| Crystal | Space group | System | Method | Remark | Result | experiment |
|---|---|---|---|---|---|---|
| HfRhGe | P-62m, hexagonal | - | r2SCAN+SOC | doubtful: it includes the strain energy of another functional's geometry | ΔE<sub>f</sub> -0.92 eV/atom | - |
| Pd<sub>4</sub>Al | P2<sub>1</sub>3, cubic | (001) surface plane, 13.2 Å thin film | HISS | - | calculated band-gap energy 0.00 eV | - |
| FeF2 | Pa-3 | - | LDA | - | largest local magnetic moment (spin contribution) 3.815 Bohr magnetons | FeF2 (rutile, P42/mnm): ordered moment 4.05 μB (powder, for Fe, neutron diffraction) |
| BaSr<sub>2</sub>O<sub>3</sub> | Immm, orthorhombic | (100) surface plane, 3.7 Å thin film | r2SCAN+D4 | - | E<sub>vac</sub> − E<sub>CBM</sub> 0.92 eV | - |
| WMo<sub>2</sub>S<sub>5</sub>Te | - | neutral sulfur monovacancy (site 5 of 5) in a sheet, supercell size: 27 atoms, reference: pure elements | r2SCAN+SOC | doubtful: it includes the strain energy of another functional's geometry | defect formation enthalpy ΔH<sub>f</sub> 2.85 eV | - |
| FeCo<sub>4</sub>Ni<sub>7</sub> | P-1, triclinic | - | SevenNet-0 (machine-learned potential) | - | polycrystalline shear modulus in the Voigt-Reuss-Hill approximation 66.80 GPa; Young's modulus (Voigt–Reuss–Hill average) 180.3 GPa; ν<sub>VRH</sub> 0.349; polycrystalline P-wave velocity 5.708 km s⁻¹; shear sound speed (polycrystalline) 2.747 km s⁻¹; Debye temperature from elastic constants 413.6 K | - |
| Ba6GaBiSb | P-6 | - | PET-MAD-S 1.6 (machine-learned potential) | - | polycrystalline shear modulus in the Voigt-Reuss-Hill approximation 12.49 GPa; Young's modulus (Voigt–Reuss–Hill average) 31.78 GPa; ω<sub>max</sub>(Γ) of the simulation cell 111.5 cm-1; mixing energy relative to Ba<sub>6</sub>GaSb<sub>2</sub> and Ba<sub>6</sub>GaBi<sub>2</sub> in the P-62m structure 0.331 meV/atom; ν<sub>VRH</sub> 0.272; polycrystalline P-wave velocity 2.749 km s⁻¹ | - |
| W<sub>8</sub>Cr | I4/mmm, tetragonal | (100) surface plane, 9.4 Å thin film | HSE06 | doubtful: it includes the strain energy of another functional's geometry | surface energy γ 4.38 J/m^2 | - |
| Sc2Mn2PbSi | Imma | - | PBEsol+DMFT | - | largest persistent d-electron local moment in the paramagnet 3.414 Bohr magnetons; highest instantaneous on-site magnetic moment of the d electrons 3.592 Bohr magnetons | - |
| ordered InP<sub>0.2</sub>As<sub>0.8</sub> | Imm2, orthorhombic | (100) surface plane, 4.3 Å thin film | SevenNet-0 (machine-learned potential) | - | surface energy γ 0.37 J/m^2 | - |
| Y<sub>5</sub>Co<sub>2</sub>Pt | Fmmm, orthorhombic | nickel on the cobalt site, 1 out of 8 | optPBE-vdW | - | DOS near E<sub>F</sub> (about ±0.4 eV) 0.953 states/eV per atom | - |
| Ni2CuIn | I4/mmm | (100) surface, 7.7 Å film | MS1 | - | work function φ 4.45 eV | - |